Calculated properties

compound, space group, system, experiment, method, remark, result
Ir2LaB2, Fddd, -, -, DFT (LDA), -, density of states within about 0.2 eV of the Fermi level 0.429 states/eV per atom
Ba4TeSI2, P2/m, -, -, hybrid DFT (HSE06), -, density of states within about 0.2 eV of the Fermi level 0.427 states/eV per atom
Ir3Si, P4/mmm, -, -, LDA (VWN), -, density of states within about 0.2 eV of the Fermi level 1.126 states/eV per atom; mean Fermi velocity 3.722 10⁵ m/s
SnAu4Mg3, Im-3m, -, -, DFT (r2SCAN), -, density of states within about 0.2 eV of the Fermi level 0.283 states/eV per atom
In4Cu3, Cmmm, -, -, DFT (PBEsol), -, density of states within about 0.2 eV of the Fermi level 0.322 states/eV per atom
RhTi2, I4/mmm, -, -, hybrid DFT (HSE06), "doubtful: the average over energy may be far from the value at the Fermi level itself, and can even change the other way", density of states within about 0.2 eV of the Fermi level 0.327 states/eV per atom
V2NiCu, P4/mmm, -, -, DFT (LDA), -, density of states within about 0.2 eV of the Fermi level 0.948 states/eV per atom; mean Fermi velocity 3.472 10⁵ m/s
Pt3P2, P-4m2, fixed Rh3P2 cell, -, BEEF-vdW, -, density of states within about 0.2 eV of the Fermi level 0.574 states/eV per atom
Ga4Mn, Pnnm, -, "Ga4Mn (cubic PtHg4 type, Im-3m): ordered moment = 0.8 μB (for Mn, 1.5 K, neutron powder diffraction)", DFT (PBEsol), not the ground state, density of states within about 0.2 eV of the Fermi level 0.457 states/eV per atom; spin polarisation near the Fermi level -8.77 %; largest spin moment on one atom 3.295 μB
CuNiIr, I4mm, external pressure of 7.5 GPa, -, DFT (LDA), -, density of states within about 0.2 eV of the Fermi level 1.194 states/eV per atom; mean Fermi velocity 2.841 10⁵ m/s
L1₂-ordered AgPt3, -, +2.4% (001) biaxial strain, -, DFT (LDA), -, "density of states within about 0.2 eV of the Fermi level 0.887 states/eV per atom; mean Fermi velocity 4.308 10⁵ m/s; mean in-plane stress, positive in tension 3.494 GPa"
PdPt5, C2/m, -, -, AM05, -, density of states within about 0.2 eV of the Fermi level 1.865 states/eV per atom
Ni2CoRu3, Pmmm, -, -, LDA (VWN), -, density of states within about 0.2 eV of the Fermi level 1.409 states/eV per atom; spin polarisation near the Fermi level -6.37 %; largest spin moment on one atom 0.783 μB
MnAl, Pm-3m, -1% biaxial strain in the (111) plane, "unstrained MnAl (τ, P4/mmm): ordered moment = 1.94 μB (for Mn)", DFT (PBEsol), -, "density of states within about 0.2 eV of the Fermi level 1.055 states/eV per atom; mean Fermi velocity 2.622 10⁵ m/s; spin polarisation near the Fermi level -83.71 %; largest spin moment on one atom 1.825 μB; mean in-plane stress, positive in tension -3.683 GPa"
Al3CuRu2, Cmmm, -, -, DFT (PBEsol), -, density of states within about 0.2 eV of the Fermi level 0.317 states/eV per atom
Ga2Pt2ScCa, P-3m1, -, -, hybrid DFT (HSE06), -, density of states within about 0.2 eV of the Fermi level 0.491 states/eV per atom
Co2LaBGe, I4mm, -, -, MS2, -, density of states within about 0.2 eV of the Fermi level 0.516 states/eV per atom
NbTiB4, P6/mmm, on the lattice of ZrTiB4, -, DFT (r2SCAN), -, "density of states within about 0.2 eV of the Fermi level 0.273 states/eV per atom; Drude plasma energy (mean over directions) 6.481 eV; Drude plasma energy (in the basal plane) 6.551 eV; Drude plasma energy (along c) 6.338 eV; resistivity times mean free path, ρλ (mean over directions) 9.175 10⁻¹⁶ Ω m²; resistivity times mean free path, ρλ (in the basal plane) 8.950 10⁻¹⁶ Ω m²"
NbTi2ZrGe2, P4mm, -, -, rSCAN, -, density of states within about 0.2 eV of the Fermi level 0.747 states/eV per atom
PbCuAg2Te4, I-42m, -, -, hybrid DFT (HSE06), -, density of states within about 0.2 eV of the Fermi level 0.453 states/eV per atom
ZnLi2Sc3, P4/mmm, -, -, hybrid DFT (HSE06), -, density of states within about 0.2 eV of the Fermi level 0.750 states/eV per atom; shear modulus (Hill average) 27.84 GPa; Young's modulus (Hill average) 69.50 GPa; elastic constant C11 79.55 GPa; elastic constant C12 33.47 GPa; elastic constant C13 34.21 GPa
Ag2YMg, Fm-3m, -, -, DFT (r2SCAN), -, density of states within about 0.2 eV of the Fermi level 0.690 states/eV per atom; mean Fermi velocity 5.370 10⁵ m/s; shear modulus (Hill average) 18.38 GPa; Young's modulus (Hill average) 50.79 GPa; elastic constant C11 93.09 GPa; elastic constant C12 61.01 GPa
Nb6RuAu, Pm-3, -, -, mBEEF, -, density of states within about 0.2 eV of the Fermi level 0.731 states/eV per atom
NbS2, R-3m, "-1.5% biaxial strain in the (0001) plane, other dimensions held", -, r2SCAN+D3(BJ), -, "density of states within about 0.2 eV of the Fermi level 0.557 states/eV per atom; mean Fermi velocity 4.667 10⁵ m/s; energy relative to the unstrained cell 5.475 meV/atom; mean in-plane stress, positive in tension -3.082 GPa"